Simulation summary

1. TiMo, film with its surfaces parallel to the (010) planes, slab thickness ca. 12 Å, Miller indices {110} in the underlying cubic lattice, Al substitution at the outermost Ti positions: DFT-PBE vacuum work function 4.45 eV
2. monoclinic In$_{2}$GeSiO$_{7}$ (#8): DFT-PBEsol cell length a 6.599 angstrom, b 8.769 angstrom, c-axis lattice parameter 4.848 angstrom
3. Be4SiGe3As4P4 (Cm): DFT-PBE volume per atom 18.8 A^3/atom
4. monoclinic ordered In$_{0.6}$Ga$_{0.2}$Al$_{0.2}$P$_{0.8}$As$_{0.2}$ (#8): DFT-PBEsol electron effective mass 0.07 m_0
5. ZnSb2O6 (P42/mnm), (001) surface, 9.3 Å film: PBE+D3(BJ) valence band maximum below the vacuum level 7.09 eV
6. trigonal ordered GaTe$_{0.5}$Se$_{0.5}$ (#164), 2D form, 4 ML: PBE+D3(BJ) valence band maximum below the vacuum level 4.74 eV
7. Hg5S3Se2 (R3m), (11-20) surface, 4.2 Å film: DFT-PBEsol computed band gap 1.26 eV
8. TiO2 (Pnma), (001) surface, 13.5 Å film: DFT-PBEsol computed band gap 2.63 eV [lab value: bulk TiO2 (phase not stated): band gap 3.0 eV (298 K)]
9. monoclinic ordered Sn$_{0.5}$Ge$_{0.4}$Si$_{0.1}$ (#8), In$_\text{Sn}$ (site 3 of 5), site fraction 1/15: DFT-PBEsol cell length a 7.409 angstrom, b 4.279 angstrom, c-axis lattice parameter 17.97 angstrom, average distance from the impurity site to the 4 nearest atoms 2.748 angstrom, ΔV$_{atom}$/V$_{atom}$ -0.440 %
10. open-framework Si (Si24), V$_\text{Si}$ (q = 0) (site 2 of 3), 60-atom supercell: HSE03 (remark: doubtful) net μ$_{spin}$ per cell 0.000 μB
11. (11-20) trigonal CdHgZnSe$_{3}$ surface (#156), slab thickness = 10.5 Å: DFT-HSE06 valence band maximum below the vacuum level 6.09 eV
12. (100) tetragonal LaTeF surface (#129), slab thickness = 10.6 Å: r2SCAN+rVV10 valence band maximum below the vacuum level 4.45 eV
13. (110) rock-salt HfC surface, slab thickness = 8.2 Å: WC DOS within ~0.2 eV of E$_{F}$ 0.432 states/eV per atom
14. (010) orthorhombic CoCuAl$_{2}$ surface (#65), slab thickness = 9.8 Å: DFT (LDA) DOS within ~0.2 eV of E$_{F}$ 0.783 states/eV per atom
15. LuLaTe$_{6}$, V$_\text{Te}$ (q = 0) (next to 2 Lu and 4 Te) in a sheet, 32-atom supercell: PBE+D3 (remark: doubtful) vacuum work function 5.21 eV
16. CsCl-type RuZr: DFT-PBEsol volume per atom 16.8 A^3/atom [lab value: volume 17.21 Å³/atom (diffraction)]
17. rock-salt ZnO (Fm-3m), (110) surface, 15.1 Å film: SCAN CBM depth below vacuum 4.82 eV [lab value: ZnO (P63mc): electron affinity 4.5 eV]
18. trigonal NbMoSSe$_{3}$ (#156), Fe$_\text{Mo}$ (next to 6 Se), site fraction 1/6: r2SCAN+rVV10 DOS within ~0.4 eV of E$_{F}$ 0.473 states/eV per atom, spin polarisation of the electronic states near the Fermi level 19.79 %, net μ$_{spin}$ per cell 1.484 μB, highest spin moment of any atom 2.171 μB
19. Ti3MoSi8 (C2), Hf substituting for Ti (site 2 of 2), 1 in 15: AM05 DOS within ~0.4 eV of E$_{F}$ 0.414 states/eV per atom
20. monoclinic ZrHf$_{2}$CN$_{2}$ (#5): DFT-r2SCAN volume per atom 12.1 A^3/atom
21. tetragonal MgTi$_{2}$O$_{4}$ (#141), V$_\text{Mg}$ (q = 0), 28-atom supercell: GFN1-xTB (tight binding) DOS within ~0.4 eV of E$_{F}$ 0.817 states/eV per atom
22. monoclinic NbW$_{2}$S$_{6}$ (#8): GFN1-xTB (tight binding) DOS within ~0.4 eV of E$_{F}$ 0.474 states/eV per atom
23. (11-20) rhombohedral ordered Mg$_{0.5}$Zn$_{0.5}$Se surface (#160), slab thickness = 4.0 Å: HSE06@PBE valence band maximum below the vacuum level 6.74 eV
24. GaAl5As4Sb2 (P1), neutral As-on-Al antisite (site 3 of 5), 24-atom cell, from the pure elements: PBE+D3(BJ) (remark: doubtful: it includes the strain energy of another functional's geometry) E$_{f}$ 2.00 eV